Calculated properties

We ran PET-OMat-S (machine-learned potential) on Cu4 Ni1 (I4/m) and found that its mean atomic volume is 11.5 Å3/atom. We ran PBEsol on LiCaZnF6 (P312) and found that its C44 is 39.23 GPa, its Poisson's ratio (Hill) is 0.332, its polycrystalline longitudinal sound velocity is 5.298 km/s, its polycrystalline transverse sound velocity is 2.659 km/s and its Debye temperature from elastic constants is 385.7 K. When MgHf3P4 (Pm-3m) is calculated with WC, the density of states N(E) averaged over approximately EF ± 0.2 eV is 0.274 states/eV per atom. We ran HSEsol on As1 Ge1 Na1 (R3m) (same cell size and shape as NaGeP) and found that its theoretical smallest direct gap is 2.167 eV. We ran r²SCAN on Al2 Cu2 S2 Se1 Te1 (Cm) and found that its frequency of the lowest Γ-point optical mode (negative values denote imaginary frequencies) is 51.54 cm-1. We ran HSE06 on Ag3 Au1 In1 Sn1 (P3m1) and found that its formation energy is 0.01 eV per atom. When Hg8 S5 Te3 (P3m1) is calculated with PET-MAD-S 1.6 (machine-learned potential), the bulk modulus B0 is 46 GPa. When Al2 Ga1 N3 (P-3m1) (uniaxial [11-20] strain of +2%) is calculated with HSE06, the theoretical VBM–CBM gap is 3.93 eV. When Al2 Ga1 N3 (alloy, P63mc) is measured, the band gap is 4.87 eV (film, optical transmittance and reflectance). We ran PBEsol on Al1 Ca1 Pt2 Zr1 (I-4m2) and found that its bulk modulus B0 is 114 GPa. We ran PBEsol on Gd1 K1 O2 (R-3m) and found that its ρ_calc is 4.945 g/cm3, its mean distance to the closest neighbouring atom is 2.350 Å, its a-axis length is 3.542 Å, its length of lattice vector c is 21.18 Å and its mean K-site bond distance (CN = 2) is 2.418 Å. In the lab, Gd1 K1 O2 (R-3m) shows a density of 5.65 g/cm³ (α-NaFeO2 type, powder, directly measured, not X-ray density) and a = 3.51, c = 18.62 Å (α-NaFeO2 type, X-ray powder diffraction). We ran PBEsol on Ca1 N2 Sr1 Zn1 (I4mm) (remark: doubtful) and found that its direction-averaged hole mass mh (harmonic mean) is 0.751 m_0. We ran HSE12+SOC on F1 Ga1 S1 (R3m) (at a pressure of 6 GPa) and found that its theoretical VBM–CBM gap is 5.20 eV. When NaTaF6 (Fm-3m) is calculated with PET-MAD-S 1.6 (machine-learned potential) (remark: without LO-TO splitting), the highest phonon wavenumber at q = 0 (without LO–TO splitting) is 694 cm-1. We ran PBEsol on Na3InCl6 (R-3) and found that its shear modulus (VRH average) is 9.72 GPa, its VRH Young's modulus is 25.45 GPa, its C11 is 32.81 GPa, its C12 is 15.52 GPa, its C13 is 16.92 GPa and its C33 is 36.68 GPa. We ran PBEsol on C1 P2 Sr1 (R-3m) and found that its direction-averaged hole mass mh (harmonic mean) is 0.225 m_0, its C11 is 32.71 GPa, its C12 is 26.39 GPa, its C13 is 24.20 GPa and its C33 is 47.21 GPa. When Al4 As1 N1 P2 (P-4m2) (same cell size and shape as Ga4NP2As) is calculated with WC, the theoretical smallest direct gap is 0.795 eV. We ran DD-r²SCANH on Cd1 K2 O4 Zr1 (I-4) (same cell size and shape as K2CdTiO4) and found that its theoretical VBM–CBM gap is 5.89 eV. We ran PBEsol on Cd1 Mg2 O4 Zn1 (Pmmm) and found that its mean atomic volume is 10.5 Å3/atom. When Cd3 Mg1 S4 (P3m1) (+3% axial strain along [0001] at fixed cross-section) is calculated with SCAN+rVV10, the strain energy is 6.034 meV/atom and the axial stress under uniaxial loading (tensile positive) is 3.016 GPa. We ran r²SCAN on Al2 O6 Sn1 Zn1 (R3) and found that its static dielectric constant κ is 12.3. When wurtzite magnesium selenide (P63mc) (ε_biax = +1.5% in the (11-20) plane, all other strains zero) is calculated with r²SCAN, the theoretical smallest direct gap is 3.234 eV. When unstrained MgSe (zinc blende, F-43m) is measured, the band gap is 4.05 eV (300 K). When SrK2S2 (P-3m1) is calculated with vdW-DF3-opt2, the mean atomic volume is 29.4 Å3/atom. We ran r²SCAN on Mo2Ru2CoIrSi6 (Fmm2) (+3.6% shear strain between [010] and [001]) and found that its density of states N(E) averaged over approximately EF ± 0.4 eV is 0.410 states/eV per atom, its strain energy is 1.999 meV/atom and its shear stress is 1.393 GPa. We ran PET-OMat-S (machine-learned potential) on Co1 Ni2 Zn3 Zr3 (P-62m) and found that its C44 is 64.95 GPa, its Poisson's ratio (Hill) is 0.351, its polycrystalline longitudinal sound velocity is 4.906 km/s, its polycrystalline transverse sound velocity is 2.348 km/s and its Debye temperature from elastic constants is 314.4 K.